First-principles data

When monoclinic CaPdO3 in C2/m is calculated with HSE06 hybrid DFT, the calculated band gap is 3.03 eV.

We ran mTASK on Be2ZnHgSe4 in I-4 and found that its calculated band gap is 2.72 eV.

We ran DD-r2SCANH on tetragonal Ca3AlO4F in I4/mcm and found that its calculated band gap is 8.20 eV.

When Sc6Ga2N in Fm-3m (+1% biaxial strain in the (001) plane, other dimensions held) is calculated with AM05, the calculated band gap is 0.00 eV.

When monoclinic Na2HgSnS3Te in Cm (using the Ag2HgSnS3Te cell parameters) is calculated with r2SCAN meta-GGA, the calculated band gap is 1.18 eV.

When Y4Se3SCl4 in Fmm2 (+2.25% shear strain between [100] and [001]) is calculated with HSE06+D3(BJ), the calculated band gap is 3.30 eV.

When orthorhombic LaScN2 in Cmmm is calculated with MS0, the calculated band gap is 0.00 eV.

We ran HSE06 hybrid DFT on Al2PAs in P21/m and found that its calculated band gap is 0.99 eV.

When monoclinic ordered Ga0.5Al0.5N in P2/m is calculated with GGA-PBEsol, the calculated band gap is 1.71 eV.

Experimentally, KInSe2 (C2/c) has a band gap of 2.71 eV (film, UV/visible spectroscopy). When trigonal KInSe2 in P-3m1 (using the KScSe2 cell parameters) is calculated with DD-r2SCANH, the calculated band gap is 2.66 eV.

We ran PBE0-1/3 on monoclinic Sb2SO6 in C2/c (-2.25% (010) biaxial strain, out-of-plane dimension fixed) and found that its calculated band gap is 5.59 eV.

When Ta2CO in P3m1 (on the lattice of Ta2CN) is calculated with HSE03, the calculated band gap is 0.00 eV.

We ran RS-DDH+SOC on tetragonal ZnAg2TiS4 in I-4 and found that its calculated band gap is 2.03 eV.

We ran r2SCANh on tetragonal BaMgO2 in P4/mmm and found that its calculated band gap is 1.45 eV.

When triclinic KAgZnSeS in P-1 is calculated with DD-r2SCANH, the calculated band gap is 3.24 eV.

When tetragonal ordered Hf0.5Zr0.5Rh3 in P4/mmm (using the HfNbRh6 cell parameters) is calculated with HISS+SOC, the calculated band gap is 0.00 eV.

When tetragonal ordered Mg0.6Zn0.4Se in I-4m2 is calculated with GGA-PBEsol, the calculated band gap is 1.85 eV.

When trigonal ordered Mg0.75Zn0.25O in P3m1 is calculated with mBEEF, the calculated band gap is 2.93 eV.

When tetragonal SrMg2AuGa in I4mm is calculated with M06-SX, the calculated band gap is 0.00 eV.

We ran GGA-PBEsol on hexagonal Y2CS in P6_3/mmc and found that its calculated band gap is 0.00 eV.

When orthorhombic K4SiGeP4 in I222 (under uniaxial strain of -1% in the [001] direction) is calculated with HISS, the calculated band gap is 2.13 eV.

When Cu2ZnGeS4 (I-4) is measured, the band gap is 2.25 eV (single crystal, spectroscopic ellipsometry at room temperature). When kesterite-type Cu2ZnGeS4 is calculated with HSE06 hybrid DFT, the calculated band gap is 2.00 eV.

We ran HSE06 hybrid DFT on rhombohedral SrMgZn2 in R-3m and found that its calculated band gap is 0.00 eV.

We ran RS-DDH on monoclinic Tl3In2Cl2Br3 in Cm (+2.4% (001) biaxial strain, out-of-plane dimension fixed) and found that its calculated band gap is 3.38 eV.

When Ga4AlAsSb4 in R3m is calculated with HISS (remark: doubtful), the calculated band gap is 0.34 eV.

We ran DFT-LDA on tetragonal BaMn2As2O in P4/mmm and found that its calculated band gap is 0.00 eV.

In experiments on unstrained BiOF (matlockite (PbFCl) type, P4/nmm), the band gap is 3.6 eV. We ran r2SCAN0 on rhombohedral BiOF in R-3m (using the ErOF cell parameters) and found that its calculated band gap is 4.88 eV.

We ran r2SCAN meta-GGA on rhombohedral InAl2BP4 in R3m (at 4 GPa) and found that its calculated band gap is 0.39 eV.

When triclinic ordered Mo0.5W0.5O3 in P-1 is calculated with HISS, the calculated band gap is 3.52 eV.

We ran MS2 on orthorhombic ordered ZnS0.2Te0.8 in Imm2 and found that its calculated band gap is 1.23 eV.

We ran HSE06 hybrid DFT on LaN2 in C2/c and found that its calculated band gap is 0.00 eV.

In experiments on unstrained TiSi2 (C49, Cmcm), the band gap is 0 eV (metallic, no gap). We ran PBEsol+DMFT on TiSi2 in Cmcm (on the lattice of ZrSi2) and found that its calculated band gap is 0.00 eV.